rSCAN predicts that Zn3CSe in Pmmm (remark: doubtful: it includes the strain energy of another functional's geometry) has a formation energy of 0.18 eV per atom.
Stillinger-Weber (force field) gives a 2D sheet of MoW3S2Se6 (strained +3% along both in-plane axes) a strain energy of 23.78 meV atom⁻¹ and a mean in-plane stress (σ_xx + σ_yy)/2 (negative in compression) of 3.889 N/m.
PBEsol predicts that α-cristobalite-like CO2 in P41212 has a cell parameter a of 4.029 Å, a cell length c of 5.596 Å, a ρ_calc of 3.219 g/cm^3, an average nearest-neighbor distance of 1.374 Å and a shortest C–X distance (X any atom) of 1.374 Å. When CO2 (dry ice, Pa-3) is measured, the density is 1560 kg/m³.
GFN1-xTB (tight binding) predicts that open-framework Si (Si24) in Cmcm (at 8 GPa) has a hole effective mass (harmonic mean over directions) of 0.434 m_e. Experimentally, Si (Fd-3m) at ambient pressure has a hole mass of 0.5 m_e (single effective mass).
PBE predicts that cubic strontium stannate (remark: without LO-TO splitting) has a highest phonon wavenumber at q = 0 (without LO–TO splitting) of 653 cm-1.
PET-OMat-S (machine-learned potential) gives PtNiGeSi in Pm (+3% biaxial strain parallel to (100)) a cell volume per atom of 14.9 Å³/atom.
PBEsol predicts that CdSiBi2 in I-42d (remark: without LO-TO splitting) has a highest phonon wavenumber at q = 0 (without LO–TO splitting) of 296 cm-1.
PET-MAD-S 1.6 (machine-learned potential) predicts that SnGe5N8 in R-3m (at 4 GPa) has a cell volume per atom of 10.3 Å³/atom.
PBEsol predicts that NbHf3O8 in C222 has a cell volume per atom of 13.6 Å³/atom.
PBEsol predicts that YZrNO2 in Pmma has a cell volume per atom of 13.7 Å³/atom.
RPBE predicts that LaBiFe2O6 in R3 has a calculated bandgap energy of 0.97 eV. Measurements on LaBiFe2O6 (orthorhombic perovskite, Pnma) find a band gap of 2.17 eV (ceramic, UV-Vis-NIR diffuse reflectance).
EAM (force field) predicts that PtNiCu2 in Cm has a cell volume per atom of 11.7 Å³/atom.
rev-vdW-DF2 gives PbZnO2 in P4mm (+2.4% uniaxial deformation along [110]) (remark: doubtful) a hole effective mass (harmonic mean over directions) of 0.856 m_e.
GW (G₀W₀@PBE) gives cubic perovskite calcium titanate a calculated lowest direct band-gap energy E_dir of 3.802 eV. When CaTiO3 (orthorhombic perovskite, Pnma) is measured, the smallest direct gap is 3.5 eV (Gamma-Gamma, approximate).
SCAN predicts that KRbSn2O3 in R-3m has a calculated lowest direct band-gap energy E_dir of 1.158 eV.
SevenNet-0 (machine-learned potential) predicts that KBaTi2O6 in P4/mmm (+0.8% biaxial strain parallel to (001)) has a strain energy of 1.284 meV atom⁻¹ and a mean in-plane stress (negative in compression) of 1.964 GPa.